DFT results

Task: estimate the HISS result for Cs2PtCl2Br2 (space group Pmm2) (-3% biaxial strain in the (001) plane) (remark: without LO-TO splitting).
Answer: highest optical phonon frequency at Γ 317 cm-1

Q: What does DFT-r2SCAN give for Ga₂MgSe₃Te (space group No. 1) (uniaxial strain ε = -0.75% along [010]) (remark: without LO-TO splitting)?
A: The highest optical phonon frequency at Γ is 280 cm-1.

Q: What does DFT-PBEsol give for Cs₂PbSSe₃Zn₂ (space group No. 8) (remark: without LO-TO splitting)?
A: The highest optical phonon frequency at Γ is 243 cm-1.

Q: What does MACE-MPA-0 (machine-learned potential) give for Hf3TaO (space group Pm-3m) (remark: without LO-TO splitting)?
A: The highest optical phonon frequency at Γ is 449 cm-1.

Q: What does DFT-PBEsol give for F₄NaY (space group No. 123) (remark: without LO-TO splitting)?
A: The highest optical phonon frequency at Γ is 414 cm-1.

Q: What does rev-vdW-DF2 give for InTa₃ (space group No. 123) ((100)-plane biaxial strain: -1.2%) (remark: without LO-TO splitting)?
A: The highest optical phonon frequency at Γ is 182 cm-1.

Task: estimate the DFT-PBEsol result for LuP₂Ru₂ (space group No. 139) (remark: without LO-TO splitting).
Answer: highest optical phonon frequency at Γ 478 cm-1

Q: What does CAM-B3LYP give for Cd₂SSe₃Zn₂ (space group No. 38) (remark: without LO-TO splitting)?
A: The highest optical phonon frequency at Γ is 273 cm-1.

Task: estimate the DFT-r2SCAN result for AgBa₂Br₆Na (space group No. 146) (at 1 GPa) (remark: without LO-TO splitting).
Answer: highest optical phonon frequency at Γ 191 cm-1

Task: estimate the DFT-PBEsol result for BaNi₂P₂ (space group No. 139) (at 1.5 GPa) (remark: without LO-TO splitting).
Answer: highest optical phonon frequency at Γ 348 cm-1

Task: estimate the DFT-r2SCAN result for Hg₄Pb₂S₃Se₃ (space group No. 1) ((001)-plane biaxial strain: +3%) (remark: without LO-TO splitting).
Answer: highest optical phonon frequency at Γ 263 cm-1

Task: estimate the DFT-r2SCAN result for CoNiO₂ (space group No. 166) (remark: without LO-TO splitting).
Answer: highest optical phonon frequency at Γ 754 cm-1

Task: estimate the HISS result for BaScSn (space group No. 129) (remark: without LO-TO splitting).
Answer: highest optical phonon frequency at Γ 213 cm-1

Q: What does DFT-HSE06 give for MoO₆Ra₂Y (space group No. 225) (remark: without LO-TO splitting)?
A: The highest optical phonon frequency at Γ is 765 cm-1.

Q: What does optB88-vdW give for PdTe₂ (space group No. 58) (using the NiTe₂ cell parameters) (remark: without LO-TO splitting)?
A: The highest optical phonon frequency at Γ is 192 cm-1.

Q: What does DFT-PBEsol give for Ga2BP3 (space group I-4m2) (remark: without LO-TO splitting)?
A: The highest optical phonon frequency at Γ is 648 cm-1.

In the lab, unstrained As2Nb (monoclinic, C2/m) shows a highest zone-centre phonon of 300 cm⁻¹ (single crystal, 10 K, polarized Raman scattering).
Task: estimate the optPBE-vdW result for As₂Nb (space group No. 12) ((001)-plane biaxial strain: +0.5%) (remark: without LO-TO splitting).
Answer: highest optical phonon frequency at Γ 272 cm-1

Task: estimate the DFT-HSE06 result for CdCu₂SSeSiTe₂ (space group No. 8) (+2.4% shear, axes [100] and [010]) (remark: without LO-TO splitting).
Answer: highest optical phonon frequency at Γ 455 cm-1

Q: What does DFT-PBEsol give for In2GaAsSb2 (space group P-4m2) (remark: without LO-TO splitting)?
A: The highest optical phonon frequency at Γ is 215 cm-1.

Q: What does DFT-HSE06 give for Fe3Ge (space group Pm-3m) (-1% uniaxial strain along [111]) (remark: without LO-TO splitting)?
A: The highest optical phonon frequency at Γ is 299 cm-1.

Q: What does PET-OMat-S (machine-learned potential) give for GeLa₂Rh₃ (space group No. 166) (remark: without LO-TO splitting)?
A: The highest optical phonon frequency at Γ is 238 cm-1.

Q: What does PET-OMat-S (machine-learned potential) give for AsCd₂P₂Pb₂Sb (space group No. 5) (remark: without LO-TO splitting)?
A: The highest optical phonon frequency at Γ is 257 cm-1.

Experiment gives In2O7Si2 (C2/m) a highest zone-centre phonon of 1175 cm⁻¹ (infrared spectroscopy).
Task: estimate the PET-MAD-S 1.6 (machine-learned potential) result for In₂O₇Si₂ (space group No. 12) (remark: without LO-TO splitting).
Answer: highest optical phonon frequency at Γ 1123 cm-1

Q: What does DFT-PBEsol give for AlAs₃Ga₃P (space group No. 160) (remark: without LO-TO splitting)?
A: The highest optical phonon frequency at Γ is 376 cm-1.

Q: What does DFT-PBEsol give for AgCsKSb (space group No. 11) (remark: without LO-TO splitting)?
A: The highest optical phonon frequency at Γ is 195 cm-1.

Q: What does PET-MAD-S 1.6 (machine-learned potential) give for Pt₂W (space group No. 139) (remark: without LO-TO splitting)?
A: The highest optical phonon frequency at Γ is 204 cm-1.

Task: estimate the MACE-MPA-0 (machine-learned potential) result for Pb₂S₃Zn (space group No. 71) (remark: without LO-TO splitting).
Answer: highest optical phonon frequency at Γ 228 cm-1

Task: estimate the PET-OMat-S (machine-learned potential) result for AlIr₂YZr (space group No. 119) ([001] axis strained by +2.4%, remaining dimensions unchanged) (remark: without LO-TO splitting).
Answer: highest optical phonon frequency at Γ 325 cm-1

Q: What does DFT-PBEsol give for BiLa₃O₁₂Sc₄ (space group No. 1) ((001)-plane biaxial strain: -1%) (remark: without LO-TO splitting)?
A: The highest optical phonon frequency at Γ is 693 cm-1.

Task: estimate the PET-OMat-S (machine-learned potential) result for MnAu5 (space group P-62m) (remark: without LO-TO splitting).
Answer: highest optical phonon frequency at Γ 154 cm-1

Task: estimate the PET-OMat-S (machine-learned potential) result for Ca₂GaNRh (space group No. 123) (remark: without LO-TO splitting).
Answer: highest optical phonon frequency at Γ 738 cm-1

Task: estimate the DFT-r2SCAN result for AuClRb₂ (space group No. 63) (uniaxial strain ε = +2.4% along [010]) (remark: without LO-TO splitting).
Answer: highest optical phonon frequency at Γ 137 cm-1